Computed values

Rh<sub>4</sub>Ni<sub>3</sub> [Cm], at 7.5 GPa | PBEsol | magnetic moment per atom 0.3 μB/atom
Fe1 S3 U1 [Cmcm, #63], +1.6% strain applied along the [001] axis | LDA | magnetic moment per atom 0.4 μB/atom
CoNi4Cu3 [Cmmm], on the lattice of CoNi4Ag3 | HSE06 | magnetic moment per atom 0.8 μB/atom
Heusler-type trimanganese silicide, -0.5% biaxial strain in the (001) plane | PBEsol (remark: doubtful) | magnetic moment per atom 0.3 μB/atom
Ir<sub>7</sub>Ni<sub>3</sub> [C2/m] | r²SCAN (remark: doubtful) | magnetic moment per atom 0.4 μB/atom
C15 UIr<sub>2</sub> | LDA | magnetic moment per atom 0.3 μB/atom
MnGaGe [P4/nmm], +2% biaxial strain in the (001) plane, other dimensions held | PBEsol | magnetic moment per atom 0.6 μB/atom; vs experimental value: unstrained MnGaGe (Cu2Sb type, P4/nmm): saturation moment per atom = 0.553 μB
MgCoAl<sub>4</sub>O<sub>8</sub> [F-43m] | B1WC | magnetic moment per atom 0.2 μB/atom
La4TiPS2 [P2/m] | HSE06 | magnetic moment per atom 0.4 μB/atom
CrMnSe<sub>4</sub> [C2/m] | LDA | magnetic moment per atom 0.9 μB/atom
VMn<sub>2</sub>Si [P4/mmm] | PBEsol | magnetic moment per atom 0.2 μB/atom
BaVNiP<sub>2</sub> [I-4m2], +2% biaxial strain in the (001) plane, other dimensions held | OFR2 | magnetic moment per atom 0.2 μB/atom
FeNi<sub>7</sub>B<sub>4</sub> [Cmm2], +3% shear strain between [001] and [010] | AM05 | magnetic moment per atom 0.1 μB/atom
MnCoZn2 [I4/mmm], at 6 GPa | WC | magnetic moment per atom 1.1 μB/atom
AuCuFe2O4 [P-6m2], +2.4% biaxial strain in the (0001) plane, other dimensions held | PBEsol (remark: doubtful: it relaxed to a cell whose proportions differ from the given one's by over 8%) | magnetic moment per atom 0.3 μB/atom
Zr<sub>4</sub>CrC<sub>2</sub>N<sub>3</sub> [I4mm] | r²SCAN (remark: not the ground state) | magnetic moment per atom 0.3 μB/atom
NaTiSe<sub>2</sub> [C2/c] | r²SCAN | magnetic moment per atom 0.2 μB/atom
Ba<sub>2</sub>FeF<sub>6</sub> [I4/mmm], spins ferromagnetic | LDA+U | magnetic moment per atom 0.4 μB/atom
Li<sub>2</sub>ScMnSe<sub>4</sub> [P2/m] | r²SCAN | magnetic moment per atom 0.5 μB/atom
FeCo<sub>2</sub>Ni [I-4m2], -0.8% biaxial strain in the (001) plane | LDA | magnetic moment per atom 1.5 μB/atom
Mn<sub>2</sub>FePtPd<sub>2</sub> [P4mm] | optB88-vdW (remark: not the ground state) | magnetic moment per atom 2.0 μB/atom
CdCr2VO6 [R3], R3 order with 12% unlike pairs | r2SCAN+rVV10 | magnetic moment per atom 0.7 μB/atom
MnS [P63/mmc] | PBEsol | magnetic moment per atom 0.0 μB/atom
Gd2AgPtAl8Ge4 [C2/m] | PBEsol | magnetic moment per atom 0.9 μB/atom
C6H15Cl3CuN2O [Pna21], at 1.5 GPa | optB88-vdW+U | magnetic moment per atom 0.0 μB/atom
PbMn<sub>2</sub>F<sub>6</sub> [P-31m] | LDA | magnetic moment per atom 1.1 μB/atom
Mn<sub>2</sub>Pd<sub>4</sub>SiGe [Amm2], spins alternating (010) planes | r²SCAN | magnetic moment per atom 0.0 μB/atom
FeCo<sub>2</sub>Ge [P4/mmm], +0.8% biaxial strain in the (001) plane | TM | magnetic moment per atom 1.4 μB/atom; vs experimental value: unstrained FeCo2Ge (full-Heusler, Fm-3m): saturation moment per atom = 1.385 μB
Ba<sub>3</sub>MnSb<sub>2</sub>O<sub>6</sub> [P-3m1], at 3 GPa | r2SCAN+rVV10 | magnetic moment per atom 0.4 μB/atom
FePd<sub>2</sub>Zn [I4/mmm], spins 90° spiral | HSE06 | magnetic moment per atom 0.0 μB/atom
TiTaO<sub>4</sub> [P2<sub>1</sub>/c] | N12 | magnetic moment per atom 0.2 μB/atom
RhPt<sub>5</sub>Ni<sub>4</sub> [P4/mmm] | HISS | magnetic moment per atom 0.8 μB/atom